First-principles data

Q: What does r²SCAN+rVV10 give for BaCuAgO2 (C2/c)?
A: The CBM effective mass is 0.66 m_0.

Task: estimate the optB88-vdW result for hexagonal magnesium diboride.
Answer: atomic volume 9.7 Å³/atom
In experiments on MgB2 (P6/mmm), the volume is 9.68 Å³/atom (diffraction).

Q: What does r²SCAN+rVV10+SOC give for CdSe (R-3m)?
A: The calculated bandgap energy is 0.58 eV.
In experiments on CdSe (P63mc), the band gap is 1.7 eV (300 K).

Q: What does optB86b-vdW+U give for CuO (cupric oxide) (Pnma)?
A: The calculated bandgap energy is 0.00 eV.

Q: What does optB88-vdW give for ScZrAu6 (P4/mmm) (on the lattice of ScZrRh6)?
A: The density of states within about 0.2 eV of the Fermi energy is 0.868 states/eV per atom.

Task: estimate the DFT-r2SCAN result for PbB2SnO6 (R-3).
Answer: heat of formation -2.15 eV per atom

Task: estimate the DFT-HSE06 result for VPt2Se4Te2 (C2/m).
Answer: density of states within about 0.2 eV of the Fermi energy 0.201 states/eV per atom, spin polarization near the Fermi level 12.17 % and largest local magnetic moment (spin contribution) 1.882 μB

Task: estimate the DFT-r2SCAN result for MgYAlGe2 (P3m1).
Answer: ρ_calc 4.356 g/cc, mean nearest-neighbour distance 2.677 Å, cell parameter a 4.264 Å, unit cell dimension c 6.911 Å and average nearest-neighbor distance at the 4-coordinate Al site 2.622 Å

Task: estimate the HSE06+D3(BJ) result for PtNO2F6 (Cmmm) (at 1.5 GPa).
Answer: largest local magnetic moment (spin contribution) 0.495 μB

Q: What does DFT-r2SCAN give for AlB7N8 (P3m1) (+1% biaxial strain in the (0001) plane) (remark: without LO-TO splitting)?
A: The ω_max(Γ) is 1274 cm-1.

Q: What does HSEsol give for Ba2AuAgAs2 (Amm2)?
A: The calculated bandgap energy is 0.00 eV.

Q: What does DFT-r2SCAN give for CuTi2SbP2 (Pmm2)?
A: The ρ_calc is 5.881 g/cc, the mean nearest-neighbour distance is 2.587 Å, the mean interatomic distance between antimony and its 5 nearest neighbouring atoms is 2.755 Å and the mean interatomic distance between phosphorus and its 5 nearest neighbouring atoms is 2.609 Å.

Q: What does DFT-r2SCAN give for SrPb3S4 (R-3m) (-1% uniaxial strain along [1-100])?
A: The average lateral strain is 0.309 %.

Task: estimate the HSE03 result for Zr2CrN (R-3m).
Answer: lowest optical-branch frequency at the BZ center (negative for an imaginary mode) 92.79 cm-1

Task: estimate the DFT-PBEsol result for Ta3Ni (P4/mmm).
Answer: ρ_calc 15.70 g/cc, mean nearest-neighbour distance 2.690 Å, cell parameter a 2.779 Å, unit cell dimension c 8.241 Å and d_avg (Ta site to first-shell neighbours) 2.909 Å

Q: What does DFT-r2SCAN give for CdZn3S2Se2 (Amm2)?
A: The lowest optical-branch frequency at the BZ center (negative for an imaginary mode) is 42.71 cm-1, the average κL at 300 K is 8.188 W m-1 K-1 and the isotropic average of the lattice thermal conductivity tensor at 300 K in the absence of isotopic disorder is 8.452 W m-1 K-1.

Task: estimate the PET-OMAD-S (machine-learned potential) result for InAl3N4 (Pm).
Answer: Debye characteristic temperature from elastic data 666.4 K

Q: What does DFT-r2SCAN give for ZnHfSb (P4/nmm)?
A: The atomic volume is 21.1 Å³/atom.

Q: What does DFT-r2SCAN give for Sn2GeSi (R3m) (+3% biaxial strain in the (0001) plane)?
A: The (0001) out-of-plane strain is -1.207 %.

Q: What does DFT-PBEsol give for La2AgAuIn2Ga4 (C2) (+1.6% biaxial strain in the (001) plane) (remark: doubtful)?
A: The energy relative to the unstrained structure is 5.160 meV atom⁻¹.

Q: What does PET-OMat-S (machine-learned potential) give for Cs4SeTe (R-3m)?
A: The isotropic shear modulus μ (Hill approximation) is 3.86 GPa, the Young's modulus E in the Hill approximation is 10.33 GPa, the elastic stiffness constant C11 is 15.29 GPa, the elastic stiffness constant C12 is 7.99 GPa, the elastic stiffness constant C13 is 8.82 GPa and the elastic stiffness constant C33 is 15.06 GPa.

Q: What does SevenNet-0 (machine-learned potential) give for CaMgPt2Al (I-4m2) (remark: without LO-TO splitting)?
A: The ω_max(Γ) is 303 cm-1.

Task: estimate the r²SCAN+rVV10 result for Mo3S3Se2Te (P3m1).
Answer: atomic volume 20.0 Å³/atom

Q: What does MACE-MPA-0 (machine-learned potential) give for CdHgZn2S4 (R3m) (-4.5% uniaxial strain along [11-20])?
A: The energy relative to the unstrained structure is 8.927 meV atom⁻¹ and the σ_uniaxial (tensile > 0) is -2.759 GPa.

Task: estimate the LAK result for WMoPt2 (I4/mmm) (on the lattice of WMoRh2).
Answer: density of states within about 0.2 eV of the Fermi energy 0.803 states/eV per atom and mean Fermi velocity ⟨vF⟩ 3.752 10⁵ m/s

Q: What does DFT-r2SCAN give for TiNbGaC (P-3m1)?
A: The density of states within about 0.2 eV of the Fermi energy is 0.320 states/eV per atom.

Task: estimate the DFT-HSE06 result for VNi2Si3 (P-4m2).
Answer: calculated bandgap energy 0.00 eV

Task: estimate the DFT (LDA) result for CoPtNi2N (P4/mmm) (remark: not the ground state).
Answer: magnetic moment 0.00 μB/atom

Q: What does PET-OMat-S (machine-learned potential) give for HfZrC (Pmn21)?
A: The heat of formation is -0.65 eV per atom.

Q: What does r²SCAN+SOC give for AuCrO2 (P63/mmc) (remark: not the ground state)?
A: The largest local magnetic moment (spin contribution) is 2.901 μB and the largest single-atom μ_orb (magnitude) is 0.019 μB.

Q: What does DFT-r2SCAN give for Y5Te (P4/mmm)?
A: The cell parameter a is 3.874 Å, the unit cell dimension c is 12.41 Å, the ρ_calc is 5.099 g/cc and the mean nearest-neighbour distance is 3.382 Å.

Task: estimate the DFT (LDA) result for Zn2Si2P3As (C2).
Answer: heat of formation -0.28 eV per atom